Calculated properties

r²SCAN gives ScMn2Al5 (space group I4/mmm) a modulus of rigidity (G) of 83 GPa and an elastic modulus of 188 GPa.

r²SCAN gives Hf<sub>2</sub>CoCuGe<sub>2</sub> (space group P2<sub>1</sub>/m) a formation energy from the elements of -0.59 eV atom⁻¹.

r2SCAN+U+rVV10 gives K<sub>2</sub>Mn<sub>3</sub>Br<sub>8</sub> (space group R-3m) a percentage of the positive CTE contribution offset by negative-Grüneisen modes at 300 K (r2SCAN+U) of 0.00 %, a mean linear CTE at 300 K (r2SCAN+U, full QHA) of 24.7 ppm/°C and an α²E, the squared average linear expansion coefficient (r2SCAN+U with dispersion correction, 300 K) times the Young modulus of 11.6 J/(m³ K²).

HSE predicts that chalcopyrite lithium indium ditelluride has a cell volume per atom of 33.1 Å^3/atom.

the Boltzmann equation for a metal (on r2SCAN's electron-phonon coupling, with PBEsol's spin-orbit correction) gives Ta<sub>4</sub>NbC<sub>4</sub> (space group I4/m) an electron MFP at 300 K (r²SCAN, incl. SOC correction if any) of 4.4 nm, a r2SCAN electron-phonon resistivity at 300 K, SOC-corrected where applicable of 41.24 micro-ohm cm, a r2SCAN resistivity of a square wire of width 8 nm at 300 K, including any spin-orbit correction of 60.2 micro-ohm cm, a τ<sub>Drude</sub> (300 K, r2SCAN, SOC-corrected where applicable) of 8.0 fs, an electrical resistivity anisotropy ratio (max/min) of 1.05 and a minimum eigenvalue of the electron-phonon resistivity tensor ρ<sub>e</sub>-ph at 300 K of 39.97 micro-ohm cm.

r²SCAN gives the (001) surface of Dy3CuO (space group Cmcm) a surface energy σ of 1.21 J/m2.

r²SCAN predicts that Be<sub>2</sub>GeSiP<sub>4</sub> (space group I-4) has a largest eigenvalue of κ<sub>lat</sub> (r2SCAN, phonon BTE, T = 300 K) of 77.70 W m⁻¹ K⁻¹.

AMSET (on r2SCAN's bands) predicts that monoclinic lithium zirconium oxide has an electron mobility (μ<sub>e</sub>) in the PD of 35.7 cm2/V·s and a photodiode hole mobility μ<sub>h</sub> of 6.8 cm2/V·s.

MPB, on r2SCAN with the gap of HSE06 gives Na<sub>4</sub>Sr<sub>2</sub>TiAs<sub>4</sub> (space group Cc) a short-wavelength limit of anomalous group-velocity dispersion in a waveguide of 1042 nm.

HSE gives V<sub>8</sub>O (space group I4/mmm) a calculated E<sub>gap</sub> of 0.00 eV.

HSE06 with spin-orbit coupling where it matters, averaged at 300 K, over all directions gives AgGaGeSe<sub>4</sub> (space group I-4) (carriers: holes) a HSE06 mean hole effective mass m<sub>h</sub>* of 1.016 m_e.

r²SCAN predicts that a (20-1)-oriented surface of AgPtO<sub>2</sub> (space group P2/m) (remark: perhaps lowered by a distortion) has a surface energy σ of 0.88 J/m2.

r²SCAN predicts that a (21-31)-oriented surface of Sc<sub>6</sub>VO<sub>12</sub> (space group R-3) has a valence band maximum below the vacuum level of 6.46 eV.

HSE gives SrGaTaO5 (space group C2/c) a cell volume per atom of 13.7 Å^3/atom.

r2SCAN+U gives SrBiFeTiO<sub>6</sub> (space group R3) a modulus of rigidity (G) of 66 GPa and an elastic modulus of 167 GPa.

r²SCAN gives barium tetragermanate (space group P-6c2) a bulk elastic modulus of 117 GPa.

r2SCAN+U predicts that Ga4V2O9 (space group C2/m) has a calculated E<sub>gap</sub> of 1.67 eV.

r2SCAN+rVV10 gives Mg2ZnO3 (space group P-3m1) a largest eigenvalue of κ<sub>lat</sub> (r2SCAN, phonon BTE, T = 300 K) of 15.66 W m⁻¹ K⁻¹ and a Δκ<sub>L</sub>/κ<sub>L</sub> from natural to isotopically pure composition (r2SCAN+vdW, 300 K) of 4.1 %.

r²SCAN gives Hf3Sn (space group P63/mmc) a cell volume per atom of 21.4 Å^3/atom.

r²SCAN gives lithium zirconium nitride (space group P-3m1) a high-frequency relative permittivity of 6.81, a lowest optical phonon frequency at Γ of 199 cm^-1, a highest optical phonon frequency for q → 0 including the nonanalytic term of 693 cm^-1 and an average frequency of the IR-active modes of 220 cm^-1.

r2SCAN, from the elastic constants gives PrZnSbO (space group P4/nmm) a polycrystalline longitudinal sound velocity of 3.95 km s⁻¹, a shear-wave speed in the polycrystal of 2.02 km s⁻¹ and a θ<sub>D</sub> from the elastic constants C<sub>ij</sub> of 235 K.

r²SCAN predicts that CaPd<sub>8</sub> (space group I4/mmm) has a calculated density of 10.38 g/cm3, a formation energy ΔE<sub>cp</sub> relative to the most competing phases of 35 meV/atom, an E<sub>coh</sub> per atom of 4.09 eV atom⁻¹ and a N(E<sub>F</sub>) of 1.26 per eV per atom.

r²SCAN gives a (001)-oriented surface of Sr<sub>3</sub>Cu<sub>2</sub>O<sub>4</sub>Cl<sub>2</sub> (space group I4/mmm) a surface energy σ of 0.12 J/m2.

linear response in r2SCAN gives rock-salt lanthanum monosulphide (space group Fm-3m) an electron-phonon coupling constant λ of 0.41.

r²SCAN gives YCu<sub>9</sub>Ga<sub>2</sub> (space group I4<sub>1</sub>/amd) a minimum over directions of the r2SCAN phonon-limited resistivity ρ at 300 K of 29.03 micro-ohm cm.

r²SCAN gives Tb<sub>2</sub>MgS<sub>4</sub> (space group Fd-3m) a bulk elastic modulus of 67 GPa.

r2SCAN+rVV10 predicts that LiNO3 (space group R-3c) has a κ<sub>L</sub> along a at 300 K (BTE, r2SCAN) of 3.49 W m⁻¹ K⁻¹, a lattice thermal conductivity along the b axis at 300 K (BTE, r2SCAN) of 3.49 W m⁻¹ K⁻¹, a phonon thermal conductivity along the c axis at 300 K from r2SCAN Boltzmann transport calculations of 3.78 W m⁻¹ K⁻¹, a phonon MFP at 50% of cumulative κ<sub>L</sub> at 300 K from the Boltzmann transport equation with r2SCAN of 6.3 nm, an average LTC at 300 K excluding isotope scattering, from r2SCAN Boltzmann transport calculations of 3.59 W m⁻¹ K⁻¹ and a four-phonon contribution to the total scattering rate of heat-carrying phonons at 300 K (BTE, r2SCAN) of 18.8 %. Experimentally, it has a thermal conductivity of 1.35 W/(m K).

r²SCAN gives Al2SbP (space group I-42d) a largest eigenvalue of κ<sub>lat</sub> (r2SCAN, phonon BTE, T = 300 K) of 32.07 W m⁻¹ K⁻¹.

r²SCAN gives MgZn<sub>2</sub>Se<sub>3</sub> (space group Cc) a calculated density of 4.54 g/cm3, a formation energy ΔE<sub>cp</sub> relative to the most competing phases of 13 meV/atom and an E<sub>coh</sub> per atom of 3.09 eV atom⁻¹.

strained cells' levels (r2SCAN, without spin-orbit coupling) predicts that La<sub>2</sub>GeCl<sub>2</sub> (space group R-3m) (temperature: 900, bands: hse06, carriers: holes, doping: 19) has a deformation potential E<sub>def</sub> of the valence band of 1.8 eV.

HSE gives strontium yttrium tantalate (space group I4/m) a calculated E<sub>gap</sub> of 5.49 eV. When Sr2YTaO6 (P21/c) is measured, the band gap is 4.7 eV (powder, diffuse reflectance).

HSE gives Sr<sub>2</sub>Ti<sub>3</sub>O<sub>8</sub> (space group Cmmm) a cell volume per atom of 11.6 Å^3/atom.